compound & space group & case & experiment & theory & remark & result \\
\hline
InGa2 & I4/mmm, #139 & +1% uniaxial strain along [100] & - & HSEsol & - & calculated band gap 0.00 eV \\
IrCo3Ru & R3m, #160 & - & - & DFT-r2SCAN & doubtful & volume 12.6 Å³/atom \\
MgZn2O3 & P3m1 & -1.2% uniaxial strain along [11-20] & - & SevenNet-l3i5+D3(BJ) (machine-learned potential) & - & energy relative to the unstrained cell 0.604 meV/atom; uniaxial stress, positive in tension -1.339 GPa \\
hexagonal GeSb4Te7 & P-3m1 & +1.5% shear strain between [0001] and [1-100] & - & r²SCAN+rVV10 & - & energy relative to the unstrained cell 0.544 meV/atom; shear stress 0.376 GPa \\
Ba2Cu3Se2Te2 & I4/mmm, #139 & - & - & PET-OMAD-S (machine-learned potential) & without LO-TO splitting & highest zone-center phonon 283 cm-1 \\
Mo2CrN & P6_3/mmc, #194 & - & - & DFT-PBEsol & - & formation energy 0.07 eV/atom \\
PbMn2F6 & P-31m, #162 & - & - & DFT-PBEsol & - & shear modulus (Hill average) 20.34 GPa; Young's modulus (Hill average) 55.46 GPa; elastic constant C11 102.3 GPa; elastic constant C12 64.07 GPa; elastic constant C13 57.13 GPa; elastic constant C33 68.35 GPa \\
cubic cesium lead tribromide & - & - & volume = 40.45 Å³/atom (diffraction) & PET-OMAD-S (machine-learned potential) & - & volume 40.5 Å³/atom \\
C6Br6 & P21/c & -0.75% biaxial strain in the (100) plane & - & r²SCAN+D3(BJ) & - & calculated band gap 2.60 eV \\
ZrVCu2Si4 & P4mm, #99 & - & - & HSE12s & - & calculated band gap 0.00 eV \\
Tl2PbSe3 & C2/m, #12 & - & - & DFT-PBEsol & - & volume 27.1 Å³/atom \\
TaRuCoGa & P4/nmm & - & - & PBEsol+DMFT & - & largest lasting moment of a d shell in the paramagnet 0.260 μB; largest instantaneous moment of a d shell 1.462 μB; mass enhancement of the quasiparticles 1.378 \\